How well do first-principles methods describe SrIr4In2Ge4 (I-42m)?

### Band gap
| source | value | notes |
|---|---|---|
| r2SCAN meta-GGA | 0.23 eV | calculated |
| HSE06 hybrid DFT | 0.45 eV | calculated |
| measured | 0.25 eV | optical |